At the HSE06+D3 level, C2H6N10O2 (space group P-1, No. 2) shows a calculated VBM–CBM gap of 4.70 eV.

As measured, GeO2 (rutile, P42/mnm) has a band gap of 4.68 eV. According to HSE, beta-cristobalite-type germanium oxide (space group I-42d, No. 122) has a calculated VBM–CBM gap of 5.66 eV.

According to PBEsol+SOC, Au2AlFeO4 (space group R-3m, No. 166) has a calculated VBM–CBM gap of 0.00 eV.

At the HSE level, Au2Ag3NiIn2 (space group Amm2) (on the lattice of Au2Cu3NiIn2) shows a calculated VBM–CBM gap of 0.00 eV.

At the HSE level, L12 ZrIr3 (space group Pm-3m, No. 221) (under 2 GPa) shows a calculated VBM–CBM gap of 0.00 eV.

According to LDA, NbWRu2Ni4Si10 (space group C2, No. 5) (under 4.5 GPa) has a calculated VBM–CBM gap of 0.00 eV.

At the DD-PBE0 level, caesium hexafluorobromate (space group R-3m, No. 166) (ε = +3% along [0001], all other strain components zero) shows a calculated VBM–CBM gap of 7.76 eV.

According to r²SCAN, SrAg2S2 (space group C2/c) has a calculated VBM–CBM gap of 1.25 eV.

According to r2SCAN+D4, ordered Mg0.5Cd0.5Te (space group P4/mmm, No. 123) has a calculated VBM–CBM gap of 0.00 eV.

When ZrRuSi (Fe2P type, P-62m) is measured, the band gap is 0 eV (a metal, no gap). According to HSE, ZrRuSi (space group Ima2, No. 46) has a calculated VBM–CBM gap of 0.00 eV.

As measured, unstrained GaN (zincblende, F-43m) has a band gap of 3.3 eV (0 K). According to CAM-B3LYP, zinc-blende gallium(III) nitride (uniaxially strained by +1.6% along [110]) has a calculated VBM–CBM gap of 5.96 eV.

At the HSE level, ordered BaZnSe1.5S0.5 (space group P1, No. 1) shows a calculated VBM–CBM gap of 2.87 eV.

According to GW (G0W0 from PBEsol), SnZnSSe (space group P3m1, No. 156) (+3% biaxial strain parallel to (0001), zero out-of-plane strain) has a calculated VBM–CBM gap of 1.22 eV.

According to r²SCAN, LaTiZr6 (space group P-6m2, No. 187) has a calculated VBM–CBM gap of 0.00 eV.

According to r²SCAN, TaMoCo5Rh (space group P4/mmm, No. 123) has a calculated VBM–CBM gap of 0.00 eV.

According to HSE, TiReS4 (space group P-3m1, No. 164) (under 3 GPa) has a calculated VBM–CBM gap of 0.00 eV.

According to r²SCAN, PbSiO4 (space group F-43m) (on the lattice of SnSiO4) has a calculated VBM–CBM gap of 2.57 eV.

According to TASK, C16H22O8 (space group P-1, No. 2) has a calculated VBM–CBM gap of 3.18 eV.

According to PBEsol+DMFT, PdZrF6 (space group I4/m, No. 87) (in the unit cell of CuZrF6) has a calculated VBM–CBM gap of 4.14 eV.

According to evGW0@r2SCAN, Sr2CuO2I (space group R-3m, No. 166) ((0001) biaxial strain, ε = -2.4%) has a calculated VBM–CBM gap of 4.19 eV.

At the WC level, Pb2Hf2ZrO8 (space group C2/m) (at 5 GPa) shows a calculated VBM–CBM gap of 3.21 eV.

As measured, Hf3S5Se (alloy, P-3m1) has a band gap of 1.73 eV (300 K, optical absorption edge). At the sX-LDA level, Hf3S5Se (space group R3, No. 146) shows a calculated VBM–CBM gap of 1.26 eV.

According to GGA-PBEsol, MnCr5 (space group Cmmm) has a calculated VBM–CBM gap of 0.00 eV.

At the GGA-PBEsol level, LiGeNO (space group Pmmn, No. 59) (in the unit cell of LiSnNO) shows a calculated VBM–CBM gap of 0.79 eV.